DFT results

formula  space group  system  measured  functional  remark  result
Sn2SeTe  Pmm2, No. 25  -  -  rMS-RPBEl  -  V/N 30 Å³ per atom
chalcopyrite AISe  -  -  highest zone-centre phonon = 219 cm⁻¹ (single crystal, polarised far-infrared reflectivity at room temperature)  LDA  without LO-TO splitting  highest optical phonon frequency at Γ 211 cm⁻¹
full-Heusler AlFeCo2  -  -2% biaxial strain in the (001) plane  -  r2SCAN  -  lowest zone-center optical phonon frequency (negative if imaginary) 255.7 cm⁻¹
YPd2Al  P63/mmc  at 9 GPa  -  HSE06  -  calculated VBM–CBM gap 0.0 eV
BePb3S4 (beryllium lead sulfide)  C2/m, No. 12  -  -  PBEsol  without LO-TO splitting  highest optical phonon frequency at Γ 911 cm⁻¹
TiCrSn2O8 (titanium chromium tin oxide)  Immm, No. 71  -  -  r2SCAN  -  formation enthalpy -2.2 eV atom⁻¹
Ba3SrCd2Sb4 (barium strontium cadmium antimonide)  Cm, No. 8  -  -  PBEsol  doubtful  static dielectric constant κ 19
InSr2O3H  I4mm, No. 107  -  -  MACE-MPA-0 (machine-learned potential)  without LO-TO splitting  highest optical phonon frequency at Γ 921 cm⁻¹
LiAgGa2Te4 (lithium silver gallium telluride)  I-4, No. 82  +1.2% uniaxial strain along [110]  -  r2SCAN  -  lowest zone-center optical phonon frequency (negative if imaginary) 38.80 cm⁻¹
Ba2SrO3 (barium strontium oxide)  Immm, No. 71  +3% uniaxial strain along [010], other dimensions held  -  r2SCAN  -  average nearest-neighbor distance ⟨dNN⟩ 2.658 Å; shortest Ba–neighbor distance in the first coordination shell 2.701 Å; longest Ba bond length in the first coordination shell 2.819 Å
intermetallic TaIrAuNi  I-4m2, No. 119  -  -  BEEF-vdW  -  formation enthalpy -0.3 eV atom⁻¹
cadmium carbodiimide  R-3m, No. 166  -0.75% uniaxial strain along [11-20]  -  r2SCAN  -  calculated VBM–CBM gap 2.8 eV